DFT results

rhombohedral Al<sub>4</sub>C<sub>3</sub> in R-3m was studied in DFT-r2SCAN, where its theoretical direct band gap equals 2.401 eV.
Within r²SCAN+D3(BJ), SiSSe in P3m1 is found to have a theoretical direct band gap of 1.806 eV.
A (11-20)-oriented surface of AsP in R3m (5.4 Å film) was studied in DFT-PBE, where its theoretical direct band gap equals 0.561 eV. When bulk P0.5As0.5 (alloy, Cmce) is measured, the band gap is 0.26 eV (absorption edge from polarised infrared reflection).
Within GLLB-SC, a (110)-oriented surface of NaCl-type SrSe (19.7 Å film) is found to have a theoretical direct band gap of 4.020 eV. Measurements on bulk SrSe (NaCl type, Fm-3m) find a smallest direct gap of 4.47 eV (single crystal, 2 K, direct gap at X point).
A (110)-oriented surface of zinc blende SnC (7.1 Å film, hydrogen-capped) was studied in HSE06@PBE, where its theoretical direct band gap equals 2.979 eV.
Ba<sub>2</sub>OS in R-3m was studied in HSEsol, where its theoretical direct band gap equals 3.072 eV.
Zr<sub>2</sub>TiSnN<sub>4</sub>Cl<sub>4</sub> in Fmm2 was studied in DFT-HSE06, where its theoretical direct band gap equals 2.377 eV.
ordered In<sub>0.5</sub>Ga<sub>0.5</sub>Se in Cm was studied in r²SCAN+rVV10, where its theoretical direct band gap equals 1.706 eV.
Within PBE+D3(BJ), a sheet of 3R-WS<sub>2</sub> in R3m (4 layers) is found to have a theoretical direct band gap of 1.693 eV. Experimentally, bulk WS2 (3R, R3m) has a smallest direct gap of 2.06 eV (77 K, A exciton transition energy, exciton binding not added).
A (11-20)-oriented surface of AlGaO<sub>3</sub> in R3c (7.3 Å film) was studied in HSE06@PBE, where its theoretical direct band gap equals 4.100 eV. As measured, AlGaO3 (alloy, R-3c) has a band gap of 6.45 eV (film, XPS energy-loss onset).
Within DFT-PBE, a (11-20)-oriented surface of Ag<sub>2</sub>GaAlO<sub>4</sub> in P-3m1 (7.4 Å film) is found to have a theoretical direct band gap of 1.012 eV.
monoclinic GeBiSbTe₄ in Pm was studied in rev-vdW-DF2, where its theoretical direct band gap equals 0.313 eV. Measurements on GeBiSbTe4 (trigonal, R-3m) find a band gap of 0.2 eV.